DFT results

ScFeIn (space group I4mm)
functional: DFT-PBEsol
calculated energy band gap: 0.0 eV

Ti4Al (space group I4/m)
functional: optB88-vdW
mean density of states in a window of roughly ±0.2 eV centred on E_F: 1.359 states/eV per atom

3R-molybdenum(IV) selenide, under biaxial strain of -1.2% in the (0001) plane
functional: r2SCAN+rVV10
mean atomic volume: 20 Å³ per atom

delafossite PtCoO2, sheared by +2.25% between the [0001] and [11-20] axes
functional: GAM
mean density of states in a window of roughly ±0.2 eV centred on E_F: 0.272 states/eV per atom
mean carrier speed at the Fermi energy: 3.914 10⁵ m/s
energy relative to the unstrained structure: 1.240 meV atom⁻¹
shear stress: 1.661 GPa

W5Nb3 (space group Pm)
functional: SG4
remark: doubtful: it includes the strain energy of another functional's geometry
formation energy: 0.1 eV/atom

MgZnSe2 (space group Pmma)
functional: evGW0@r2SCAN
calculated energy band gap: 3.1 eV

Mo3S5Se (space group Cm)
functional: DFT (LDA)
mean density of states in a window of roughly ±0.2 eV centred on E_F: 0.466 states/eV per atom

Na2CaHfTe4 (space group P2/m)
functional: DFT-r2SCAN
remark: without LO-TO splitting
highest Γ-point phonon frequency: 208 cm-1

ZnCd3Te4 (space group Amm2)
functional: DD-RSH-CAM
calculated direct gap E_g,dir: 1.830 eV

TiRh5 (space group Cmmm), +2% strain along the [001] axis, no transverse cell relaxation
functional: DFT-PBEsol
lowest optical phonon frequency at Γ (imaginary shown as negative): 131.0 cm-1

Na2CdS2 (space group P3m1)
functional: BLYP
CBM effective mass: 0.17 mₑ

TaRh2Cu (space group Pmmm)
functional: DFT-PBEsol
formation energy: -0.4 eV/atom

CdAl2O4 (cadmium aluminum oxide) (space group Pnma)
functional: r2SCAN+D3(BJ)
remark: without LO-TO splitting
highest Γ-point phonon frequency: 778 cm-1

PbGeSn2S3Se (space group Pm)
functional: WC
remark: doubtful: it includes the strain energy of another functional's geometry
formation energy: -0.4 eV/atom

BaSrIn4O8 (space group Pm)
functional: DFT-PBEsol
mean atomic volume: 15 Å³ per atom

ZnTe (zinc telluride) (space group P63/mmc)
functional: DFT (LDA)
mean atomic volume: 23 Å³ per atom
experimental value: ZnTe (F-43m): volume = 28.22 Å³/atom (diffraction)

Mg4ZnS4Te (space group Imm2)
functional: GAM
formation energy: -0.8 eV/atom

LiCrO2 (space group Cmcm)
functional: DFT-HSE06
highest zone-center phonon frequency of the computed cell: 697.0 cm-1
max. atomic spin moment m_s: 2.577 μ_B
experimental value: LiCrO2 (R-3m): ordered moment = 2.68 μB (for Cr, give or take 0.13)

BaTiAs2 (space group P63/mmc), under biaxial strain of +2.4% in the (0001) plane
functional: DFT-PBEsol
mean atomic volume: 24 Å³ per atom

Sr2AlNbO6 (strontium aluminum niobate) (space group P4/mmm)
functional: DFT-PBEsol
formation energy: -3.1 eV/atom

YCuSnSeS2 (space group Cc)
functional: DFT-r2SCAN
static k value: 22

TiWGe2Si2 (space group C2)
functional: DFT-PBEsol
bulk modulus B: 167 GPa

MnRh2Al3 (space group P4/mmm), at the lattice parameters of MnCo2Al3
functional: SOGGA
mean density of states in a window of roughly ±0.2 eV centred on E_F: 0.458 states/eV per atom
spin polarization near E_F: -65.96 %
max. atomic spin moment m_s: 1.505 μ_B

CsClF6 (space group R-3), -1.6% biaxial strain in the (0001) plane
functional: SevenNet-l3i5 (machine-learned potential)
mean atomic volume: 18 Å³ per atom